We ran PBEsol on Mg₂Cd₂S₃Te(112̄0) surface in P3m1 (slab thickness = 6.3 Å) and found that its CBM depth below vacuum is 3.57 eV.

When Cl substituting for O (6-fold site) in K₃NO₃ in I4cm (1 out of 12) is calculated with HSE06 (remark: doubtful: it includes the strain energy of another functional's geometry), the substitution energy E_sub is -1.12 eV.

We ran TM on Hf₂TiSiGe in Cm and found that its DOS within ~0.4 eV of E_F is 0.639 states/eV per atom.

Experiment gives undoped BaBiBS4 (C2/m) a band gap of 2.34 eV (experimental value quoted from Geng et al.). When In substituting for B in BaBiBS₄ in P1̄ (1 out of 6) is calculated with DD-RSH-CAM, the calculated largest energy gap near the Fermi level is 2.892 eV and the calculated energy separation between the highest filled and lowest empty states is 2.892 eV.

We ran r2SCAN on BaSr₂Cu(112̄0) surface in R3̄m (slab thickness = 6.5 Å) and found that its work function φ is 2.51 eV.

When a neutral vanadium vacancy defect in VCrB₂ in Amm2 (supercell size: 28 atoms, reference: pure elements) is calculated with optB88-vdW (remark: doubtful: it includes the strain energy of another functional's geometry), the defect formation energy is 3.22 eV.

We ran r2SCAN on Cu₄ZnHgSn₂Se₆Te₂ in Cm and found that its average bond length from Hg to its 4 closest atoms is 2.707 Å and its average bond length from Zn to its 4 closest atoms is 2.548 Å.

When CaAg₂S₂(112̄0) surface in P3̄m1 (slab thickness = 8.3 Å) is calculated with PBEsol, the ionization potential is 4.64 eV.

Measurements on Ba2LaRuO6 (P-1) find an ordered moment of 1.96 μB (powder, for Ru, neutron diffraction). When Ba₂LaRuO₆ in R3̄ is calculated with HSE06 (remark: not the ground state), the calculated largest energy gap near the Fermi level is 2.236 eV, the calculated energy separation between the highest filled and lowest empty states is 2.236 eV and the maximum local spin moment is 1.887 Bohr magnetons.

When MgSc₃Fe₂(101) surface in P4/mmm (slab thickness = 11.9 Å) is calculated with HSE06, the magnetization M is 0.63 μ_B/atom.

We ran vdW-DF2 on Zr₃GeO(110) surface in Cmcm (slab thickness = 6.7 Å) (remark: doubtful: it includes the strain energy of another functional's geometry) and found that its specific surface energy is 1.43 J/m^2.

We ran PBEsol on the (010) surface of CaBiO3 in P21/c (12.0 Å film) and found that its ionization potential is 5.52 eV.